Calculated properties

DFT (r2SCAN) run on magnesium chloride in Pnnm finished: calculated energy gap = 5.72 eV; vs experiment: MgCl2 (R-3m): band gap 9.2 eV
DFT-PBE run on TiIrCoAl in P4mm finished: volume = 13.5 A^3/atom
PBEsol+D3(BJ)-ATM run on LiOH in P4/nmm, -2.4% uniaxial strain along [110] finished: volume = 8.1 A^3/atom; vs experiment: unstrained LiOH (P4/nmm): volume 9.08 Å³/atom (diffraction)
DFT (r2SCAN) run on TiTaC₂ in Pmmn, under uniaxial strain of +1.6% in the [100] direction finished: near-Fermi-level density of states (DOS, window half-width ≈ 0.2 eV) = 0.285 states/eV per atom, energy difference ΔE with respect to the unstrained lattice = 4.542 meV/atom, uniaxial tensile stress (negative in compression) = 8.313 GPa
DFT (r2SCAN) run on monoclinic sodium hydroxide finished: electron band mass = 0.49 mₑ
DFT-PBEsol run on SnSiC2 in P63mc, -1.5% uniaxial strain along [0001] (remark: doubtful: it includes the strain energy of another functional's geometry) finished: energy difference ΔE with respect to the unstrained lattice = 1.125 meV/atom
rigid-ion Morse (force field) run on GeSi₃O₈ in C2/m, -2.4% (001) biaxial strain finished: volume = 8.4 A^3/atom
hybrid DFT (HSE06) run on Li₄NbCu₃O₈ in C2/m finished: maximum spin magnetic moment on a single atom = 1.002 Bohr magnetons
DFT-PBE run on TaNbN₂ in Ama2, -0.8% (100) biaxial strain finished: largest Ta–ligand distance in the first coordination shell = 2.234 Å, strain component in the direction normal to (100) = 0.286 %
DFT-PBEsol run on HZO in R-3m, at 2 gigapascals finished: calculated lowest direct band-gap energy E_dir = 3.690 eV
DFT-PBEsol run on Li2TaNbO6 in R3, -1% biaxial strain in the (0001) plane finished: lattice constant a = 5.086 Å, lattice constant c = 13.88 Å, density = 6.147 g/cm³, mean nearest-neighbour distance = 1.924 Å, shortest center-to-vertex distance in the Ta coordination polyhedron = 1.905 Å, largest Ta–ligand distance in the first coordination shell = 2.079 Å
revPBE run on AgCuBr₂ in R3m, under uniaxial strain of +0.75% in the [0001] direction finished: volume = 29.0 A^3/atom
GFN1-xTB (tight binding) run on Ti3V2N5 in R-3m finished: volume = 8.4 A^3/atom
DFT-PBE run on Sc₅In₂N₇ in C2/m finished: ΔHf = -1.25 eV atom⁻¹
DFT-PBEsol run on AgCu₇O₄ in P2/m finished: calculated energy gap = 0.57 eV
rev-vdW-DF2 run on SnCdTe₂ in P4/nmm, at 4 gigapascals finished: volume = 28.0 A^3/atom
GFN1-xTB (tight binding) run on CuAu-ordered GaInP₂, +1.6% (001) biaxial strain finished: energy difference ΔE with respect to the unstrained lattice = 3.550 meV/atom, mean in-plane stress σ∥ (positive = tensile) = 1.452 GPa
DFT-PBEsol run on InGa₄As₅ in I-4m2 finished: volume = 23.7 A^3/atom
optB88-vdW run on La2LuAlO6 in C2/m, -3.6% uniaxial strain along [010] finished: electron band mass = 0.90 mₑ
DFT (LDA) run on Ge₂Au₂Te₅ in P-3m1 (remark: doubtful: it includes the strain energy of another functional's geometry) finished: ΔHf = -0.06 eV atom⁻¹
PET-MAD-S 1.6+D3(BJ) (machine-learned potential) run on AlBN₂ in R3m, under uniaxial strain of +0.5% in the [0001] direction finished: volume = 8.1 A^3/atom
DFT-PBE run on CoPd in P3m1 finished: total magnetic moment per atom = 1.09 Bohr magnetons per atom; vs experiment: CoPd (phase not stated): saturation moment per atom 1.16 μB
DFT-PBE run on Ba₂SrZr₃O₉ in P4/mmm finished: lattice constant a = 4.209 Å, lattice constant c = 12.63 Å, density = 5.791 g/cm³, mean nearest-neighbour distance = 2.271 Å
DFT (LDA) run on Zn8S7Se in P3m1, +1% uniaxial strain along [0001] finished: energy difference ΔE with respect to the unstrained lattice = 0.577 meV/atom, uniaxial tensile stress (negative in compression) = 1.320 GPa
DFT-PBEsol run on Cu₂InAlO₄ in P-3m1 (remark: doubtful) finished: static dielectric constant κ = 9.6
GFN1-xTB (tight binding) run on Ge₄Si in C2/m, +1.6% (100) biaxial strain finished: energy difference ΔE with respect to the unstrained lattice = 4.981 meV/atom, mean in-plane stress σ∥ (positive = tensile) = 2.044 GPa
hybrid DFT (HSE06) run on molybdenum ditelluride, sheet finished: calculated lowest direct band-gap energy E_dir = 1.532 eV
DFT-PBE run on Ge₂Si in Imm2 finished: volume = 22.7 A^3/atom
r²SCAN+rVV10 run on AuSn₈Sb in C222, +4.5% (100) biaxial strain (remark: doubtful) finished: near-Fermi-level density of states (DOS, window half-width ≈ 0.2 eV) = 0.518 states/eV per atom
DFT-PBE run on YNi₂Si₂ in I4/mmm, at 2 gigapascals finished: near-Fermi-level density of states (DOS, window half-width ≈ 0.2 eV) = 0.601 states/eV per atom
DFT-PBE run on HfTiGeSi₃ in C2, -1.6% (010) biaxial strain finished: near-Fermi-level density of states (DOS, window half-width ≈ 0.2 eV) = 0.336 states/eV per atom, energy difference ΔE with respect to the unstrained lattice = 10.46 meV/atom, mean in-plane stress σ∥ (positive = tensile) = -6.755 GPa
DFT-PBEsol run on GeSi₂ in I-4m2, -0.5% (001) biaxial strain finished: volume = 20.9 A^3/atom